Computed values

DFT-PBEsol predicts that the ruthenium iron phosphide RuFeP4 in P2/m has a lowest optical phonon at the zone centre (negative if imaginary) of 199.7 cm⁻¹. DFT-HSE06 gives the point defect H(O) (site 4 of 4) in Ba2ZnSi2O7 in C2/c (1 in every 14 substituted) a substitution energy of 6.10 eV. MACE-MPA-0 (machine-learned potential) predicts that the Y-Lu-Ni-Cd compound Y3LuNi16Cd4 in P-43m has a volume of 14.5 Å³/atom. HISS gives a sheet of TeSe2 in R-3m (1 monolayer) a calculated smallest direct gap of 1.638 eV. HSEsol predicts that the (010) surface of Na2PtS2 in Immm (9.9 Å film) has a calculated smallest direct gap of 1.396 eV. vdW-DF3-opt1 predicts that a (11-20) slab of calcium zinc germanide CaZnGe in P63/mmc (t_film = 6.4 Å) (remark: doubtful: it includes the strain energy of another functional's geometry) has a surface energy of 1.21 J/m2. r²SCAN+SOC gives Hf6ZrCN6 in Cm a density of states within about 0.4 eV of the Fermi level of 0.266 states/eV per atom. N12-SX gives the (100) surface of Mg2SnSiP4 in I-4 (11.6 Å film) an ionization energy of 5.22 eV. Experiment gives PtB (P63/mmc) a volume of 9.91 Å³/atom (diffraction). PET-OMat-S (machine-learned potential) predicts that PtB in P-3m1 has a volume of 11.9 Å³/atom. DFT-r2SCAN predicts that the neutral point defect V(Zn) in a sheet of YZnPS (32-site supercell) has a calculated widest gap near the Fermi level of 1.292 eV and a calculated gap between filled and empty levels of 0.000 eV. DFT-PBEsol gives a neutral F vacancy (1-fold site) in PdTl2F5 in P4/mmm (32-atom cell) a density of states within about 0.4 eV of the Fermi level of 0.185 states/eV per atom. SOGGA gives S substituting for F in SrMnF6 in R-3m (1 in 24) (remark: doubtful: it includes the strain energy of another functional's geometry) a substitution energy of 5.26 eV. When undoped CuGaS2 (chalcopyrite, I-42d) is measured, the band gap is 2.5 eV (298 K). PBEsol+U+SOC predicts that Ti substituting for Ga in chalcopyrite CuGaS2 in I-42d (25% Ti) (remark: doubtful) has a calculated widest gap near the Fermi level of 1.018 eV. DFT-HSE06 gives the (001) surface of CdSn4Se5 in I4/mmm (14.7 Å film) a calculated band gap of 0.00 eV. DFT-r2SCAN gives the neutral point defect W(Te) in a sheet of WSTe (48-site supercell) (remark: doubtful) an electron affinity of 4.96 eV. DFT (LDA) gives a neutral Zn-on-Sc antisite in ScZrZn2 in Fm-3m (32-atom cell) a density of states within about 0.4 eV of the Fermi level of 0.790 states/eV per atom. PET-MAD-S 1.6 (machine-learned potential) gives In substituting for Al (next to 3 Ag and 9 Al) in AgCuAl2 in P3m1 (1 in 18) a substitution energy of 0.60 eV. SG4 predicts that a (100) slab of LuB2C in Pbam (t_film = 13.3 Å) (remark: doubtful: it includes the strain energy of another functional's geometry) has a surface energy of 2.90 J/m2. SevenNet-0 (machine-learned potential) predicts that the neutral point defect As(Pd) (site 1 of 3) in barium palladium zinc arsenide Ba2Pd4ZnAs3 in P-4m2 (30-atom cell, μ_i = μ_i(pure element)) has a formation energy of 0.81 eV. DFT-HSE06 gives the point defect Ge(Sb) in rubidium pentafluoroantimonate(III) in Cmcm (1 in every 4 substituted) a lattice constant a of 6.393 Å, a lattice constant b of 14.37 Å, a lattice constant c of 6.812 Å, a mean distance from the doped site to its 5 nearest neighbours of 1.883 Å and a change in volume per atom of -2.614 %. DFT-HSE06 predicts that ordered AcLa2O4I0.5Br0.5 in I4/mmm has a formation energy of -3.39 eV/atom. DFT-HSE06 predicts that CsO2Cl in Cmcm has a calculated smallest direct gap of 4.538 eV. DFT-PBEsol gives the tantalum titanium oxide TaTi2O6 in P42/mnm a bulk modulus of 224 GPa. mTASK gives a (11-20) slab of molybdenum nickel silicide MoNi2Si3 in R3m (t_film = 7.5 Å) a density of states within about 0.2 eV of the Fermi level of 0.539 states/eV per atom. r²SCAN+SOC predicts that a (100) slab of AgPbSeF in P4/nmm (t_film = 12.3 Å) (remark: doubtful: it includes the strain energy of another functional's geometry) has a surface energy of 0.39 J/m2. DFT-r2SCAN predicts that the sodium silicide NaSi6 in Cmcm has a volume of 19.0 Å³/atom. r²SCAN+SOC predicts that the neutral point defect Ca(i) in ordered Ba0.5Ca0.5N2 in C2 (24-site supercell) has a density of states within about 0.4 eV of the Fermi level of 0.505 states/eV per atom. rVV10 gives a sheet of MnCoSe2 in P-4m2 (3 layers) (remark: doubtful) a cleavage energy of 0.48 J/m2. r²SCAN+D3(BJ) predicts that the point defect N(S) (site 6 of 8) in hafnium zirconium tantalum sulfide Hf2ZrTaS8 in Cm (1 in every 16 substituted) has a density of states within about 0.4 eV of the Fermi level of 0.200 states/eV per atom. In experiments on RbErO2 (R-3m), the volume is 16.66 Å³/atom (diffraction). DFT-r2SCAN predicts that the rubidium erbium oxide RbErO2 in R-3m has a volume of 16.8 Å³/atom. HISS predicts that a (100) slab of Hf-Ta-Nb compound HfTaNb in I4mm (t_film = 8.4 Å) (remark: doubtful: it includes the strain energy of another functional's geometry) has a surface energy of 2.20 J/m2. HISS predicts that the (110) surface of HfS in I41md (17.9 Å film) has a calculated band gap of 0.38 eV.